Computed values

Crystal	Space group	System	Method	Remark	Result	experiment
Pt2AuCu	P63/mmc	-	HSE06 hybrid DFT	doubtful: it includes the strain energy of another functional's geometry	formation enthalpy -0.11 eV per atom	-
LiCd2GaSe4	I-4	lead atom occupying a lithium lattice site, 1 in 4	optB88-vdW	doubtful: it includes the strain energy of another functional's geometry	ΔE_sub 2.95 eV	-
HgZnSe2	P1	-	HSE06 hybrid DFT	-	calculated largest eigenvalue gap in the neighborhood of the Fermi level 0.877 eV; calculated energy gap between occupied and unoccupied states 0.877 eV	-
AgNCO	P21/m	Se substituting for N, 1 in 12	DFT-LDA	-	cell spin magnetic moment 1 μB; maximum local spin moment 0.377 μB	-
ordered CdSe0.6Te0.4	I-4m2	neutral selenium vacancy (site 2 of 2), 30-atom cell	HSE06 hybrid DFT	-	calculated largest eigenvalue gap in the neighborhood of the Fermi level 1.774 eV; calculated energy gap between occupied and unoccupied states 1.774 eV	CdSe0.6Te0.4 (hexagonal, P63mc): band gap 1.55 eV (film, optical absorption)
PdAu6Cu	P4/mmm	neutral interstitial oxygen, 32-atom cell, from the pure elements	r²SCAN+rVV10	-	formation enthalpy 1.06 eV	-
InGa3TeSe3	P3m1	Cl substituting for Se (site 2 of 3), 1 in 12	DSH	-	calculated energy gap between occupied and unoccupied states 0.000 eV	-
CoAu5	-	(101) thin film, about 11 Å thick ({331} on the underlying cubic axes), with Zn for the outermost Au	DFT (PBEsol)	-	vacuum work function 4.65 eV	-